Simulation summary

Sc2S3 (space group C2/c)
functional: hybrid DFT (HSE06)
calculated minimum vertical band gap: 2.096 eV
experimental value: Sc2S3 (Fddd): band gap 2.8 eV

ordered Hf0.25Zr0.25Ti0.5S2 (space group P3m1, #156)
functional: MGGAC
conduction-band effective mass: 1.05 m_e

Zn4BeSe3Te2 (space group Imm2, #44), under uniaxial strain of -1.5% in the [010] direction
functional: RS-DDH
calculated energy band gap: 2.3 eV

NiPt5 (space group P4/mmm, #123)
functional: DFT (r2SCAN)
remark: doubtful
volume per atom: 15 Å³/atom

ordered Sr0.5Ba0.5CuAs (space group P-3m1, #164)
functional: hybrid DFT (HSE06)
volume per atom: 24 Å³/atom

ordered CaSe0.5Te0.5 (space group R-3m, #166)
functional: LAK
calculated energy band gap: 2.1 eV

GaCuV2 (space group P4/mmm, #123)
functional: AM05
DOS near E_F (about ±0.2 eV): 0.870 states/eV per atom
Fermi velocity averaged over the Fermi surface: 3.181 10⁵ m/s

InAlN2 (space group R3m)
functional: hybrid DFT (HSE06)
remark: without LO-TO splitting
highest optical phonon frequency at Γ: 798 cm⁻¹

Ruddlesden-Popper ZrBa2O4 (space group I4/mmm, #139)
functional: PET-OMAD-S (machine-learned potential)
volume per atom: 17 Å³/atom
experimental value: volume 17.16 Å³/atom (diffraction)

Ga2Ir (space group P-62m, #189)
functional: optB88-vdW
calculated energy band gap: 0.0 eV

AlPdLi2 (space group F-43m, #216), at the lattice parameters of Li2AgAl
functional: BLYP
calculated energy band gap: 0.0 eV

InGa3Sb3As (space group Pmm2)
functional: SevenNet-0 (machine-learned potential)
highest zone-center phonon frequency of the computed cell: 190.8 cm⁻¹
E_mix (ref. InGa3As4 and InGa3Sb4, both Pmm2): 11.95 meV/atom

Ag2BaSiSe2S2 (space group Fmm2, #42)
functional: DFT (PBEsol)
remark: doubtful
mean high-frequency relative permittivity: 7.369
directionally averaged long-wavelength refractive index: 2.715

SnPtSc (space group P63mc, #186)
functional: hybrid DFT (HSE06)
remark: doubtful
DOS near E_F (about ±0.2 eV): 0.493 states/eV per atom

W2Nb2VTaC6 (space group Amm2, #38)
functional: MACE-MPA-0 (machine-learned potential)
ΔE_f: -0.3 eV per atom

L10 NiFe (space group P4/mmm), -3% uniaxial strain along [100]
functional: optPBE-vdW
remark: without LO-TO splitting
highest optical phonon frequency at Γ: 282 cm⁻¹